alpha-Sn (space group Fd-3m) was studied in r2SCAN, where its lattice constant a equals 6.567 angstrom. When it is measured, a = 6.489 Å (α, diamond, below 13 C).

HfTa2C3 (space group Immm) was studied in r2SCAN, where its lattice constant a equals 3.196 angstrom, its unit-cell edge length b equals 4.511 angstrom and its lattice parameter c equals 9.579 angstrom.

InBNSb (space group R3m) was studied in PBEsol, where its lattice constant a equals 3.622 angstrom and its lattice parameter c equals 18.11 angstrom.

Sc3InAlN5 (space group R3m) was studied in LDA, where its lattice constant a equals 3.125 angstrom and its lattice parameter c equals 37.79 angstrom.

Hg3Zn3Se5Te (space group P3m1) was studied in PBEsol, where its lattice constant a equals 4.185 angstrom and its lattice parameter c equals 20.94 angstrom.

Within PBEsol, Cu2InAlO4 (space group P-3m1) is found to have a lattice constant a of 3.060 angstrom, a lattice parameter c of 11.52 angstrom, a density of 5.918 g/cc, a mean nearest-neighbour (NN) spacing of 1.891 angstrom and a minimum nearest-neighbour distance of 1.833 angstrom.

MgZn4S4Se (space group R3m) was studied in r2SCAN, where its lattice constant a equals 3.886 angstrom and its lattice parameter c equals 47.68 angstrom.

A Mn_Li center in trigonal lithium niobate (Mn doping level: 12.5%) was studied in PBE, where its lattice constant a equals 5.214 angstrom, its lattice parameter c equals 14.03 angstrom, its mean dopant–neighbour distance over the 6 closest atoms equals 2.185 angstrom and its relative variation of the volume per atom equals 1.029 %.

A Cl_C center (site 3 of 3) in Hf6C5 (space group C2/m) (Cl doping level: 20%) was studied in r2SCAN, where its lattice constant a equals 5.865 angstrom, its unit-cell edge length b equals 10.01 angstrom, its lattice parameter c equals 5.774 angstrom, its mean dopant–neighbour distance over the 6 closest atoms equals 2.543 angstrom and its relative variation of the volume per atom equals 6.050 %.

A P_C center (next to 3 Mo and 1 Si) in MoSiC2 (space group P6_3mc) (substituted fraction x = 1/16) was studied in r2SCAN, where its lattice constant a equals 3.131 angstrom, its lattice parameter c equals 11.27 angstrom, its mean dopant–neighbour distance over the 4 closest atoms equals 2.372 angstrom and its relative variation of the volume per atom equals 2.800 %.

Hf4C3N (space group R-3m) was studied in PBE, where its lattice constant a equals 3.272 angstrom, its lattice parameter c equals 31.99 angstrom, its density equals 12.83 g/cc, its mean nearest-neighbour (NN) spacing equals 2.286 angstrom and its minimum nearest-neighbour distance equals 2.261 angstrom.

Within PBEsol, In2GaAlO6 (space group R3) is found to have a lattice constant a of 5.236 angstrom and a lattice parameter c of 13.76 angstrom.

Within PBEsol, a Si_Sb center in Al2PSb (space group P-4m2) (substituted fraction x = 1/8) is found to have a lattice constant a of 4.056 angstrom, a lattice parameter c of 5.874 angstrom, a mean dopant–neighbour distance over the 4 closest atoms of 2.421 angstrom and a relative variation of the volume per atom of -1.635 %.

Ga substituting for Al in B2 IrAl (space group Pm-3m) (1 in 16) was studied in r2SCAN, where its lattice constant a equals 2.997 angstrom, its mean dopant–neighbour distance over the 8 closest atoms equals 2.603 angstrom and its relative variation of the volume per atom equals 0.217 %.

barium disilicide (BaSi2) (space group P6/mmm) was studied in PBEsol, where its lattice constant a equals 4.102 angstrom and its lattice parameter c equals 5.007 angstrom. Measurements on BaSi2 (P6/mmm) find a = 4.39, c = 4.83 Å (diffraction).

A vanadium-on-tungsten substitution in tetragonal tungsten disilicide (space group I4/mmm) (V doping level: 20%) was studied in PBE, where its lattice constant a equals 3.215 angstrom, its lattice parameter c equals 7.868 angstrom, its mean dopant–neighbour distance over the 10 closest atoms equals 2.590 angstrom and its relative variation of the volume per atom equals -1.119 %.

Within PBE, cubic magnesium stannide is found to have a lattice constant a of 6.802 angstrom, a density of 3.531 g/cc, a mean nearest-neighbour (NN) spacing of 2.945 angstrom and a minimum nearest-neighbour distance of 2.945 angstrom. Measurements on it find a = 6.784 Å (antifluorite) and a density of 3.53 g/cm³ (antifluorite).

Within r2SCAN, perovskite KMgF3 (space group Pm-3m) is found to have a lattice constant a of 3.981 angstrom. In the lab, KMgF3 (Pm-3m) shows a = 3.989 Å (cubic perovskite).

Within PBEsol, a Sn_Ni center in vaesite (nickel disulfide) (Sn doping level: 12.5%) is found to have a lattice constant a of 5.633 angstrom, a mean dopant–neighbour distance over the 6 closest atoms of 2.606 angstrom and a relative variation of the volume per atom of 6.235 %.

A Hf_Zr center in ZrTiSi2 (space group Pmn2_1) (Hf doping level: 12.5%) was studied in PBE, where its lattice constant a equals 3.725 angstrom, its unit-cell edge length b equals 6.765 angstrom, its lattice parameter c equals 5.179 angstrom, its mean dopant–neighbour distance over the 7 closest atoms equals 2.769 angstrom and its relative variation of the volume per atom equals -0.243 %.

A Ta_Mo center in molybdenum dinitride (MoN2) (space group P6_3/mmc) (substituted fraction x = 1/8) was studied in PBEsol, where its lattice constant a equals 2.900 angstrom, its lattice parameter c equals 7.724 angstrom, its mean dopant–neighbour distance over the 6 closest atoms equals 2.102 angstrom and its relative variation of the volume per atom equals 1.122 %.

A Ga_Pb center in PbGe3 (space group P6_3mc) (substituted fraction x = 1/8) was studied in PBEsol, where its lattice constant a equals 4.177 angstrom, its lattice parameter c equals 13.96 angstrom, its mean dopant–neighbour distance over the 4 closest atoms equals 2.461 angstrom and its relative variation of the volume per atom equals -2.165 %.

P substituting for S in Cd3SSe2 (space group P-3m1) (1 in 4) was studied in r2SCAN, where its lattice constant a equals 3.966 angstrom, its lattice parameter c equals 9.749 angstrom, its mean dopant–neighbour distance over the 6 closest atoms equals 2.717 angstrom and its relative variation of the volume per atom equals 0.046 %.

Ni2Cu3 (space group C2/m) was studied in PBE, where its lattice constant a equals 7.946 angstrom, its unit-cell edge length b equals 3.583 angstrom, its lattice parameter c equals 5.627 angstrom, its density equals 8.979 g/cc, its mean nearest-neighbour (NN) spacing equals 2.511 angstrom and its ∠(a, c) of the conventional cell equals 134.7 degrees.

Li4CuFeCl8 (space group C2/m) was studied in PBEsol, where its lattice constant a equals 11.30 angstrom, its unit-cell edge length b equals 4.946 angstrom and its lattice parameter c equals 10.35 angstrom.

Sn3Ge3N8 (space group R3) was studied in PBE, where its lattice constant a equals 10.18 angstrom and its lattice parameter c equals 6.312 angstrom.

NbO2 (space group I41/a) was studied in PBE, where its lattice constant a equals 9.714 angstrom, its lattice parameter c equals 6.041 angstrom, its density equals 5.821 g/cc, its mean nearest-neighbour (NN) spacing equals 1.958 angstrom and its minimum nearest-neighbour distance equals 1.932 angstrom. Measurements on NbO2 (tetragonal, I41/a) find a density of 5.9 g/cm³ (theoretical density).

InSc2GaN4 (space group I-4m2) was studied in PBE, where its lattice constant a equals 4.571 angstrom, its lattice parameter c equals 8.846 angstrom, its density equals 5.939 g/cc, its mean nearest-neighbour (NN) spacing equals 2.182 angstrom and its mean interatomic distance between indium and its 6 nearest neighbouring atoms equals 2.279 angstrom.

A Se_P center (next to 3 Al and 1 Ga) in Ga2AlP3 (space group P6_3mc) (substituted fraction x = 1/18) was studied in PBEsol, where its lattice constant a equals 3.855 angstrom, its lattice parameter c equals 19.02 angstrom, its mean dopant–neighbour distance over the 4 closest atoms equals 2.517 angstrom and its relative variation of the volume per atom equals 0.924 %.

A Bi_Cd center (site 2 of 2) in MgCd2ZnSe4 (space group P1) (substituted fraction x = 1/8) was studied in PBEsol, where its lattice constant a equals 4.214 angstrom, its unit-cell edge length b equals 7.354 angstrom, its lattice parameter c equals 7.272 angstrom, its mean dopant–neighbour distance over the 4 closest atoms equals 2.868 angstrom and its relative variation of the volume per atom equals 1.698 %.

A Co_Pt center in platinum diarsenide (PtAs2) (space group Pa-3) (substituted fraction x = 1/8) was studied in PBE, where its lattice constant a equals 6.022 angstrom, its mean dopant–neighbour distance over the 6 closest atoms equals 2.402 angstrom and its relative variation of the volume per atom equals -1.774 %.

Within r2SCAN+D3(BJ), InGaSeTe (space group R3m) is found to have a lattice constant a of 4.047 angstrom, a lattice parameter c of 25.36 angstrom, a density of 5.417 g/cc, a mean nearest-neighbour (NN) spacing of 2.632 angstrom and an average layer spacing d_avg of 8.454 angstrom.